First-principles data

(001) β-lanthanum metal surface, 10.2 Å thick
functional: PBEsol
calculated E$_{gap}$: 0.00 eV
experiment: bulk La (Fm-3m): band gap 0 eV (a metal, no gap)

12R-lead diiodide, free-standing 2D crystal, 2 monolayers
functional: PBE+D3(BJ)
electron affinity χ: 3.76 eV

LaB$_{6}$ (lanthanum hexaboride) in No. 221, (111) facet, 11.9 Å thick
functional: LDA
remark: doubtful: it includes the strain energy of another functional's geometry
surface formation energy: 1.92 J m⁻²

Al$_{2}$ScInN$_{4}$ in No. 160, $\mathrm{Ge_{In}}$ defect, 1/4 substitution
functional: PET-MAD-S 1.6 (machine-learned potential)
ΔE$_{sub}$: 0.61 eV

NiAl$_{2}$ in No. 71
functional: LDA
V/N: 12.8 Å³ per atom

Hg3ZnTe4 in P-43m
functional: SCAN
calculated energy of the lowest unoccupied state relative to the highest occupied state: 0.000 eV

simple cubic germanium, $\mathrm{Si_{Ge}}$ defect, 1/32 substitution
functional: PBE
ΔE$_{sub}$: 0.41 eV

(11$\bar{2}$0) SnGeSeTe surface in No. 160, 4.2 Å thick
functional: PBE
nearest-neighbor distance averaged over all atoms: 2.703 Å
film thickness measured between the outermost atomic centers: 2.036 Å
minimum interatomic distance: 2.601 Å

As$_{2}$Se$_{3}$ (arsenic(III) selenide) in No. 166, free-standing 2D crystal, number of layers: 1
functional: HSE06+D3(BJ)
calculated E$_{gap}$: 1.23 eV
experiment: bulk As2Se3 (amorphous): optical gap 1.76 eV (298 K, Tauc gap)

Ti (titanium), (0001)-oriented slab, thickness: approx. 9 Å
functional: r2SCAN
E$_{vac}$ − E$_{F}$: 4.55 eV

W4Se5Te3 in Cm
functional: PBE+D3(BJ)
length of lattice vector a: 27.11 Å
b: 3.361 Å
length of lattice vector c: 5.800 Å

ScGaO3 in C2/m
functional: PBE
remark: doubtful: it includes the strain energy of another functional's geometry
E$_{form}$: -2.68 eV atom⁻¹

Ga$_{4}$In$_{4}$AsP$_{3}$Sb$_{4}$ in No. 156
functional: PET-OMat-S+D3(BJ) (machine-learned potential)
elastic stiffness c44: 21.30 GPa
highest Γ-point phonon frequency of the simulation cell: 330.4 cm^-1
ΔH$_{mix}$ relative to GaInAsSb (P3m1) and GaInPSb (P3m1): 0.162 meV per atom
polycrystalline Poisson's ratio ν (Hill average): 0.288
estimated Vickers hardness (empirical correlation): 4.073 GPa
aggregate compressional wave velocity V$_{P}$: 4.154 km s⁻¹

CoPtNiAl$_{3}$ in No. 12
functional: PBEsol
remark: doubtful: it includes the strain energy of another functional's geometry
E$_{form}$: -0.70 eV atom⁻¹

YScIn$_{2}$N$_{4}$ in No. 25
functional: PET-MAD-S 1.6 (machine-learned potential)
Hill shear modulus: 102.1 GPa
Hill Young's modulus E$_{H}$: 258.1 GPa
polycrystalline Poisson's ratio ν (Hill average): 0.264
aggregate compressional wave velocity V$_{P}$: 6.829 km s⁻¹
aggregate shear-wave velocity V$_{S}$: 3.868 km s⁻¹
Debye temperature (elastic): 548.0 K

HgZn5S3Se3 in P3m1, Sb substituting for S (next to 3 Hg and 1 Zn), 1 in 9
functional: PBE
remark: doubtful: the moment doesn't fit the electron count, so bands are partly filled on this k-mesh
net spin magnetic moment per cell: 0.743 μ_B
highest spin moment of any atom: 0.129 μ_B

Hf$_{2}$TiS$_{6}$ in No. 12, free-standing 2D crystal, 2 monolayers
functional: HSE06
calculated lowest direct bandgap: 1.441 eV

CaBe$_{2}$Ge$_{2}$ in No. 129
functional: PBE
V/N: 16.1 Å³ per atom
experiment: volume 16.03 Å³/atom (diffraction)

Zr$_{2}$NbMoC$_{4}$ in No. 12
functional: MACE-MPA-0 (machine-learned potential)
V/N: 11.9 Å³ per atom

(110) zinc-blende magnesium monoxide surface, 11.2 Å thick
functional: LDA
ionization potential: 5.82 eV
experiment: MgO (Fm-3m): ionisation energy 6.7 eV (MIES)

TaTiB$_{4}$ in No. 191, neutral $\mathrm{V_{Ta}}$ defect, 24-atom supercell, elemental reference states
functional: SevenNet-l3i5 (machine-learned potential)
formation enthalpy: 2.66 eV

MgZnO$_{2}$ in No. 156, neutral $\mathrm{Mg_{Zn}}$ defect (site 2 of 4), 48-atom supercell, elemental reference states
functional: vdW-DF-cx
remark: doubtful: it includes the strain energy of another functional's geometry
formation enthalpy: -2.36 eV

(001) LiCoAs surface in No. 129, 18.2 Å thick
functional: LDA (VWN)
remark: doubtful: it includes the strain energy of another functional's geometry
surface formation energy: 0.48 J m⁻²

(010) TaWMo surface in No. 38, 4.5 Å thick
functional: PBEsol
E$_{vac}$ − E$_{F}$: 4.65 eV

AlGa$_{3}$P$_{4}$ in No. 215
functional: PBEsol
aggregate compressional wave velocity V$_{P}$: 6.436 km s⁻¹
aggregate shear-wave velocity V$_{S}$: 3.711 km s⁻¹
Debye temperature (elastic): 450.6 K

Ag3Cu3Sn2 in Pm, Ni substituting for Ag (site 1 of 3), 16.7% Ni
functional: PBEsol
density of states within about 0.4 eV of the Fermi energy: 0.282 states/eV per atom

MgSn$_{5}$O$_{6}$, free-standing 2D crystal
functional: r2SCAN
remark: doubtful
electron affinity χ: 2.68 eV

hcp gold in No. 194, $\mathrm{Cd_{Au}}$ defect, 1/36 substitution
functional: PBEsol
ΔE$_{sub}$: -0.75 eV

NaLiSc$_{4}$Au$_{2}$O$_{8}$ in No. 2
functional: SevenNet-l3i5 (machine-learned potential)
bulk modulus B$_{0}$: 106 GPa

Ag2Cd in Immm, (001) surface, 18.0 Å film
functional: optB88-vdW
E$_{vac}$ − E$_{F}$: 4.39 eV

(11$\bar{2}$0) Ni$_{2}$AsBi surface in No. 187, 7.6 Å thick
functional: r2SCAN
nearest-neighbor distance averaged over all atoms: 2.415 Å
film thickness measured between the outermost atomic centers: 6.243 Å
minimum interatomic distance: 2.308 Å

Mg$_{2}$CdHg$_{3}$Te$_{6}$ in No. 5
functional: PET-MAD-S 1.6+D3(BJ) (machine-learned potential)
Hill shear modulus: 10.46 GPa
Hill Young's modulus E$_{H}$: 28.88 GPa
highest Γ-point phonon frequency of the simulation cell: 264.9 cm^-1
ΔH$_{mix}$ relative to MgHg$_{2}$Te$_{3}$ (I$\bar{4}$m2) and MgCd$_{2}$Te$_{3}$ (I$\bar{4}$m2): -0.087 meV per atom
polycrystalline Poisson's ratio ν (Hill average): 0.380
aggregate compressional wave velocity V$_{P}$: 2.958 km s⁻¹